Benchmark for NbSeF9 (R3)

Volume. Calculations give 14.71 Å³/atom with r2SCAN+rVV10. Measurements give 16.45 Å³/atom (diffraction).

Density. Calculations give 3.52 g/cm³ with r2SCAN+rVV10. In the lab it is 3.15 g/cm³ (single crystal, X-ray density, X-ray diffraction).